Calculated properties

Nb2PbBa3O9 (space group P6_3/mmc) (+1% biaxial strain in the (0001) plane) was studied in PET-OMAD-S (machine-learned potential), where its atomic volume equals 16.7 Å³ per atom.
As measured, unstrained CrSi2 (P6422) has a volume of 12.02 Å³/atom (diffraction). chromium disilicide (space group P6_422) (-0.75% biaxial strain in the (0001) plane) was studied in PBE, where its atomic volume equals 11.8 Å³ per atom.
Al2Sc3BN6 (space group C2/m) was studied in MACE-MPA-0 (machine-learned potential), where its atomic volume equals 10.8 Å³ per atom.
Within PBEsol, PtRuMn6N2 (space group P4/mmm) (+1.5% biaxial strain in the (001) plane) (remark: doubtful) is found to have an atomic volume of 11.2 Å³ per atom.
Ni4CoSi10 (space group R-3m) (+1.2% biaxial strain in the (0001) plane) was studied in LDA, where its atomic volume equals 12.9 Å³ per atom.
Ga4TeSeS2 (space group Amm2) was studied in MACE-MPA-0 (machine-learned potential), where its atomic volume equals 24.6 Å³ per atom.
MoTa2C3 (space group I4/mmm) (-2% uniaxial strain along [100]) was studied in PET-OMat-S (machine-learned potential), where its atomic volume equals 10.9 Å³ per atom.
Within PBEsol, ordered In0.25Ga0.75Sb (space group P-4m2) (Pmm2 order) is found to have an atomic volume of 30.0 Å³ per atom.
Co3NiTi4 (space group Im-3m) was studied in PBE, where its atomic volume equals 13.4 Å³ per atom.
ZnMgGe2O6 (space group R3) (+1.2% uniaxial strain along [11-20]) was studied in PBEsol, where its atomic volume equals 9.9 Å³ per atom.
Sr2ZrTiO6 (space group P4/mmm) (P4/mmm order with 67% unlike pairs) was studied in PET-OMat-S+D3(BJ) (machine-learned potential), where its atomic volume equals 13.1 Å³ per atom.
As measured, CuI (F-43m) at ambient pressure has a volume of 29.08 Å³/atom (diffraction). Within PBE, marshite (copper(I) iodide) (at 8 GPa) is found to have an atomic volume of 24.4 Å³ per atom.
Within rVV10, WTi3Se5Te3 (space group P3m1) is found to have an atomic volume of 24.3 Å³ per atom.
TaTiCN (space group P4/mmm) was studied in LAK, where its atomic volume equals 10.6 Å³ per atom.
HfZrPb2O6 (space group P4/mmm) (at 9 GPa) was studied in PBE, where its atomic volume equals 13.8 Å³ per atom.
VNi2K4O6 (space group C2/m) was studied in PBE+U, where its atomic volume equals 17.1 Å³ per atom.
Mo2TiTa (space group P2/m) was studied in PET-MAD-S 1.6 (machine-learned potential), where its atomic volume equals 16.4 Å³ per atom.
ordered In0.5Ga0.5P (space group Cm) was studied in PET-OMat-S (machine-learned potential), where its atomic volume equals 23.6 Å³ per atom.
Measurements on CoCl2 (R-3m) find a volume of 21.09 Å³/atom (diffraction). CoCl2 (space group C2/m) was studied in rev-vdW-DF2 (remark: not the ground state), where its atomic volume equals 20.0 Å³ per atom.
In experiments on unstrained Mg3B2O6 (Pnnm), the volume is 9.29 Å³/atom (diffraction). Mg3B2O6 (space group Pnnm) (-1.5% biaxial strain in the (010) plane) was studied in PBEsol, where its atomic volume equals 9.1 Å³ per atom.
Pd3Ni5 (space group Pm) was studied in PBEsol, where its atomic volume equals 12.2 Å³ per atom.
ZrSnCa2O6 (space group Fm-3m) was studied in PET-MAD-S 1.6+D3(BJ) (machine-learned potential), where its atomic volume equals 13.3 Å³ per atom.
Within r2SCAN, NbRhSr4O8 (space group C2/m) is found to have an atomic volume of 14.2 Å³ per atom.
Within PET-MAD-S 1.6 (machine-learned potential), Sn3SSe2 (space group P-3m1) is found to have an atomic volume of 26.5 Å³ per atom.